Simulation summary

ScNbP [Pnma]; r2SCAN; highest vibration at Γ, without the longitudinal shift: 379 cm⁻¹; lowest optical vibration: 132 cm⁻¹; root-mean-square frequency of the vibrations: 249.4 cm⁻¹
Ba2Fe3F10 [P21/c]; r2SCAN+U; formation energy: -3.21 eV/atom
rutile-type ZrO2 [P42/mnm]; HSE06; computed band gap: 5.25 eV; vs experiment: ZrO2 (phase not stated): band gap = 5.8 eV (gate oxide)
ordered Mg0.75Hg0.25S [P-43m]; a photodiode's simulation (drift-diffusion, with HSE06's gap and AMSET on r2SCAN's bands); photodiode bandwidth: 5.77 GHz; bandwidth-efficiency product: 5.77 GHz; saturation current density: 361.6 A/cm²; quantum efficiency at 355 nm: 100 %
Fe3Ge [Pm-3m]; r2SCAN; largest atomic moment: 2.73 μB; magnetisation: 1.85 T; size of the spin polarisation at Fermi level: 19 %; lead of parallel spins over the best other order: 157 meV per magnetic atom; vs experiment: ordered moment = 2.2 μB (for Fe, magnetization and Mossbauer spectroscopy), saturation moment per atom = 1.65 μB (cubic)
tetragonal Sr2NiWO6; harmonic phonons (r2SCAN+U, with PBEsol+U's Born charges); lowest optical phonon at Γ (negative if imaginary) by r2SCAN+U: 26 cm⁻¹; highest phonon at Γ without the LO shift by r2SCAN+U: 853 cm⁻¹; lowest phonon among the waves that double the cell (negative if imaginary) by r2SCAN+U: 25 cm⁻¹; most imaginary phonon (negative, or 0 if there is none) by r2SCAN+U: 0 cm⁻¹; top of the phonon spectrum by r2SCAN+U: 853 cm⁻¹; mean phonon frequency by r2SCAN+U: 322 cm⁻¹; vs experiment: highest zone-centre phonon = 850 cm⁻¹ (powder, Raman)
NbVCo [Amm2]; r2SCAN; largest atomic moment: 1.48 μB; magnetisation: 0.00 T; size of the spin polarisation at Fermi level: 0.00 %; lead of parallel spins over the best other order: -10 meV per magnetic atom
chalcopyrite CdSiAs2; Boltzmann equation in r2SCAN; share of the lattice thermal conductivity that is tunnelling between modes at 300 K by the Boltzmann equation in r2SCAN: 2.00 %; ratio of the best direction's lattice thermal conductivity to the worst's at 300 K by the Boltzmann equation in r2SCAN: 1.12; lattice thermal conductivity in its worst direction at 300 K by the Boltzmann equation in r2SCAN: 7.15 W/(m K); mean width of the phonons, as a share of their frequency, at 300 K by the Boltzmann equation in r2SCAN: 1.00 %; mean lattice thermal conductivity at 300 K by the Boltzmann equation in r2SCAN: 7.71 W/(m K); mean lattice thermal conductivity in r2SCAN at 300 K in grains of 20 nm: 1.65 W/(m K)
spinel MgIn2O4; r2SCAN+U; bulk modulus: 148 GPa
Sc2TiO5 [Cmcm]; Boltzmann equation in the hybrid HSE06; share of the lattice thermal conductivity that is tunnelling between modes at 300 K by the Boltzmann equation in HSE06: 7.45 %; ratio of the lattice thermal conductivity in HSE06 at 300 K in the best direction to that in the worst: 1.13; lattice thermal conductivity in HSE06 at 300 K in the worst direction: 8.49 W/(m K); mean width of the phonons, as a share of their frequency, in HSE06 at 300 K: 2.5 %; mean lattice thermal conductivity at 300 K by the Boltzmann equation in HSE06: 9.21 W/(m K)
InAlSeS2 [Cc]; r2SCAN; formation energy: -0.93 eV/atom
ordered HfSe0.5S2.5 [Pm]; DD-r2SCANH with spin-orbit coupling; computed band gap: 1.92 eV
brookite TiO2 [Pbca]; HSE06 with spin-orbit coupling; inversion energy by HSE06 (negative if inverted): 4.05 eV; band gap by HSE06 with spin-orbit coupling: 3.87 eV; topological band gap by HSE06: 0.00 eV
Ga2TeSe2 [I41md]; r2SCAN+rVV10; density: 4.98 g/cm³; energy above competing phases: -10 meV/atom; cohesive energy: 3.38 eV/atom
Ti3Ga3C [Fd-3m], (111) surface plane; r2SCAN; surface energy: 1.38 J/m2
HgZn2Se3 [Imm2], temperature: 600, bands: hse06, carriers: electrons, doping: 19; phonons at Γ and the response to a field (r2SCAN+rVV10); static permittivity, as AMSET was given it: 13.1; polar phonon's effective energy: 18 meV
HfTiSb [Pnma]; r2SCAN, for the best-conducting or the mean polarisation (remark: above a zero of ε1 at 0.51 eV that is too damped to count); energy of the lowest plasmon for the best-conducting or the mean polarisation: 18.55 eV
Ca5MnO6 [C2/m]; r2SCAN+U; free path beyond which half of the heat is carried at 300 K by the Boltzmann equation in r2SCAN+U: 10.1 nm; share of the heat-carrying phonons' scattering that is by four-phonon collisions at 300 K by the Boltzmann equation in r2SCAN+U: 15.6 %
Ir3Sn7 [Im-3m]; r2SCAN; net magnetic moment: 0.00 μB/atom
Ho2CCl2 [R-3m]; rev-vdW-DF2; density: 6.47 g/cm³; energy above competing phases: -22 meV/atom
AgMnInTe3 [I-42d]; r2SCAN; computed band gap: 1.20 eV
wolframite-type MnMoO4 [P2/c]; r2SCAN+U; gain of a non-collinear order over the lowest collinear one: 0.0 meV per magnetic atom; gain of a non-collinear order with the crystal held: 0.0 meV per magnetic atom; gain of a non-coplanar order over the lowest flat or collinear one: 0.0 meV per magnetic atom; gain of the lowest order found, collinear or not, over the try's own: 0.0 meV per magnetic atom; net moment per magnetic atom with spins free to turn: 0.00 μB; magnetisation with spins free to turn: 0.00 T
CaO, temperature: 300; Boltzmann equation in r2SCAN; mean lattice thermal conductivity at 300 K by the Boltzmann equation in r2SCAN: 28.29 W/(m K); lattice thermal conductivity in its worst direction at 300 K by the Boltzmann equation in r2SCAN: 28.29 W/(m K); ratio of the best direction's lattice thermal conductivity to the worst's at 300 K by the Boltzmann equation in r2SCAN: 1.00; mean width of the phonons, as a share of their frequency, at 300 K by the Boltzmann equation in r2SCAN: 1.50 %; share of the lattice thermal conductivity that is tunnelling between modes at 300 K by the Boltzmann equation in r2SCAN: 0.53 %; vs experiment: thermal conductivity = 14 W/(m K) (ceramic, pore-free)
LaCuGe2 [Cmcm], (001) surface plane; r2SCAN; work function: 3.73 eV
ε-Co [P4132]; Meep, on r2SCAN; wire-grid extinction ratio at 193 nm: 11.3 dB; wire-grid transmittance at 193 nm: 23 %
NOF [P212121]; optB86b-vdW; density: 1.87 g/cm³; energy above competing phases: -27 meV/atom; vs experiment: NOF (solid): density = 1.719 g/cm³ (solid, below melting point)
Tm2PtN2 [I4/mmm]; Boltzmann equation in the hybrid HSE06; share of the lattice thermal conductivity that is tunnelling between modes at 300 K by the Boltzmann equation in HSE06: 0.98 %; mean width of the phonons, as a share of their frequency, at 300 K by the Boltzmann equation in HSE06: 1.11 %
Er2Cu2Pb [P4/mbm]; r2SCAN; formation energy: -0.43 eV/atom
SnSiTe3 [P-31m]; HSE06; computed band gap: 0.00 eV
CrF3 [R-3c]; Boltzmann equation in r2SCAN+U (remark: without scattering by spins); ratio of the best direction's lattice thermal conductivity to the worst's at 300 K by the Boltzmann equation in r2SCAN+U: 1.68; lattice thermal conductivity in its worst direction at 300 K by the Boltzmann equation in r2SCAN+U: 15.73 W/(m K); mean lattice thermal conductivity in r2SCAN+U at 300 K: 19.32 W/(m K)
Al2BiP [I-42d]; r2SCAN; formation energy: -0.32 eV/atom
BiSb3S6 [P21/m], plane: (0 0 1), donors: 5, acceptors: 5, bias: 0.3, permittivity: 12; HSE06 with spin-orbit coupling; computed excess of its least direct gap over that gap: 0.09 eV; density-of-states mass of the n side's electrons: 0.68 mₑ